Computed values

Within PET-OMat-S (machine-learned potential), FeNi3S8 (R-3, rhombohedral) is found to have a K0 of 110 GPa.

Within r²SCAN, HfN (P63/mmc) is found to have a K0 of 285 GPa. In experiments on HfN (Fm-3m), the bulk modulus is 260 GPa.

Fe2Mn (I4/mmm, tetragonal) was studied in MACE-MPA-0 (machine-learned potential), where its K0 equals 97 GPa.

TaN (tantalum(III) nitride) (P63/mmc, hexagonal) was studied in LDA, where its K0 equals 372 GPa. When TaN (P-6m2) is measured, the bulk modulus is 369 GPa (powder, synchrotron XRD in a diamond anvil cell to 41 GPa).

Ba3HfO9Zr2 (Cmmm, orthorhombic) was studied in MACE-MPA-0 (machine-learned potential), where its K0 equals 153 GPa.

In3LaSi2 (P6/mmm, hexagonal) was studied in PET-OMAD-S (machine-learned potential), where its K0 equals 58 GPa.

Within PET-OMat-S (machine-learned potential), C4Hf6N3Zr (R3m, rhombohedral) is found to have a K0 of 238 GPa.

Within rSCAN, FHfN (F-43m, cubic) is found to have a K0 of 238 GPa.